Task: estimate the HSE06 result for monoclinic Na₂Au₂SnPbO₄ [C2].
Answer: calculated band gap 1.10 eV

Task: estimate the PBEsol result for orthorhombic Y₂ScRh₃Ni₃In₃ [Imm2] (+1% biaxial strain in the (010) plane, other dimensions held).
Answer: density of states within about 0.4 eV of the Fermi level 0.669 states/eV per atom, energy relative to the unstrained cell 3.072 meV/atom and mean in-plane stress, positive in tension 2.862 GPa

Task: estimate the PET-OMat-S (machine-learned potential) result for tetragonal Ca₂IrZnC [P4/mmm].
Answer: bulk modulus 73 GPa

Task: estimate the PBEsol result for tetragonal Zr₃Pd₄As₄ [I4̄2m].
Answer: elastic Debye temperature 278.4 K

Task: estimate the LDA result for cubic NiAg₃ [Pm3̄m].
Answer: formation energy 0.18 eV/atom

Task: estimate the r2SCAN+SOC result for MoSi2-type Au₂Al (+1% biaxial strain in the (110) plane).
Answer: volume 16.4 Å³/atom

Q: What does SevenNet-l3i5 (machine-learned potential) give for cubic ZrIrAuAl [F4̄3m]?
A: The formation energy is -0.59 eV/atom.

Task: estimate the r2SCAN result for rhombohedral Ga₇P₂Bi₄Sb [R3m].
Answer: volume 28.0 Å³/atom

Task: estimate the LDA result for orthorhombic NbRuIrCo [Pmmm] (remark: doubtful: it includes the strain energy of another functional's geometry).
Answer: formation energy -0.33 eV/atom

Q: What does GFN1-xTB (tight binding) give for Ti3N [P6322]?
A: The volume is 13.7 Å³/atom.

Task: estimate the optB88-vdW result for trigonal Ca₂LuS₃ [P3̄m1].
Answer: density of states within about 0.2 eV of the Fermi level 0.215 states/eV per atom

Task: estimate the HSE06 result for tetragonal BaSiN₂ [I4̄2d] (+2.4% biaxial strain in the (110) plane).
Answer: calculated smallest direct gap 3.755 eV, energy relative to the unstrained cell 7.734 meV/atom and mean in-plane stress, positive in tension 3.533 GPa
Experiment gives unstrained BaSiN2 (Cmce) an optical gap of 4.1 eV (roughly, at an unstated temperature).